Simulation summary

PET-OMat-S (machine-learned potential) gives SrPbCu2Sb2 (P-3m1, no. 164) an atomic volume of 25.8 Å3/atom.
PET-MAD-S 1.6 (machine-learned potential) predicts that Pt6Cd3Ag (Pm, no. 6) has an atomic volume of 16.5 Å3/atom.
GFN1-xTB (tight binding) predicts that SnGe3 (P-4m2) (+0.5% biaxial strain in the (001) plane) has an atomic volume of 26.2 Å3/atom.
r2SCAN predicts that MgZn2S3 (P3m1, no. 156) has an atomic volume of 20.6 Å3/atom.
PBEsol predicts that InAlP2 (P-4m2) (at 1.5 GPa) has an atomic volume of 22.4 Å3/atom.
LDA predicts that SrClBr (R-3m, no. 166) (under biaxial strain of +0.5% in the (11-20) plane) has an atomic volume of 28.9 Å3/atom.
HSE06 gives cubic MgO2 an atomic volume of 9.4 Å3/atom.
r2SCAN predicts that HfPdPtAu (F222, no. 22) has an atomic volume of 16.6 Å3/atom.
PBEsol gives Ti2O (P4_2/mnm, no. 136) an atomic volume of 12.0 Å3/atom.
PET-OMAD-S (machine-learned potential) predicts that NaZnSeH (R-3m) (+1.5% biaxial strain in the (11-20) plane) has an atomic volume of 18.5 Å3/atom.
r2SCAN gives BaTa2O6 (P4/mmm, no. 123) an atomic volume of 14.1 Å3/atom.
PBEsol gives NbPt2 (Immm, no. 71) an atomic volume of 15.5 Å3/atom. Experimentally, it has a volume of 15.60 Å³/atom (diffraction).
PET-OMat-S (machine-learned potential) gives MgZnS2 (I-42d, no. 122) (+2% strain applied along the [110] axis) an atomic volume of 21.8 Å3/atom.
TM predicts that MnZn6CoN2 (I4/mmm) (remark: doubtful) has an atomic volume of 12.6 Å3/atom.
r2SCAN predicts that Ag3BiTe4 (I-42m, no. 121) has an atomic volume of 34.0 Å3/atom.
HSE06 gives Ca5Mg (P4/mmm, no. 123) an atomic volume of 39.9 Å3/atom.
PBEsol gives MgZrTiO5 (Cmc2_1, no. 36) (under an applied pressure of 8 GPa) an atomic volume of 11.8 Å3/atom.
r2SCAN gives Ca3MoO6 (R3) an atomic volume of 13.3 Å3/atom.
SevenNet-l3i5 (machine-learned potential) predicts that MgSc2Zn (Fm-3m) has an atomic volume of 20.9 Å3/atom.
SCAN+rVV10 predicts that CdSb2PbO6 (R3, no. 146) has an atomic volume of 15.7 Å3/atom.
PET-OMat-S (machine-learned potential) gives TiRuGa (P-62m, no. 189) an atomic volume of 14.9 Å3/atom.
r2SCAN predicts that In3P2Sb (Cm, no. 8) has an atomic volume of 28.7 Å3/atom.
r²SCAN+SOC gives Nb2CuCS2 (P3m1, no. 156) (under biaxial strain of -1.5% in the (11-20) plane) an atomic volume of 14.4 Å3/atom.
LDA predicts that wurtzite ZnSe has an atomic volume of 21.5 Å3/atom. As measured, ZnSe (P63mc) has a volume of 22.39 Å³/atom (diffraction).
PBEsol predicts that MgZn3SSe3 (Pmm2) has an atomic volume of 22.4 Å3/atom.
LAK gives ceria (CeO2) (Fm-3m) an atomic volume of 13.8 Å3/atom. As measured, CeO2 (Fm-3m) has a volume of 13.18 Å³/atom (298 K, diffraction).
SevenNet-l3i5 (machine-learned potential) gives Ca2PtO4 (Cmmm, no. 65) an atomic volume of 14.8 Å3/atom.
GFN1-xTB (tight binding) gives Ag3CuCl4 (I-42m) (+3.6% biaxial strain in the (100) plane) an atomic volume of 25.8 Å3/atom.
PBEsol gives In5P2Sb3 (I-4m2) an atomic volume of 30.7 Å3/atom.
MS1 predicts that SrHfPd2Al (I-4m2, no. 119) has an atomic volume of 21.7 Å3/atom.
SCAN predicts that InAl7N8 (P3m1, no. 156) has an atomic volume of 10.9 Å3/atom.
LDA predicts that LaYCN2O2 (P3m1, no. 156) (under an applied pressure of 15 GPa) has an atomic volume of 13.2 Å3/atom.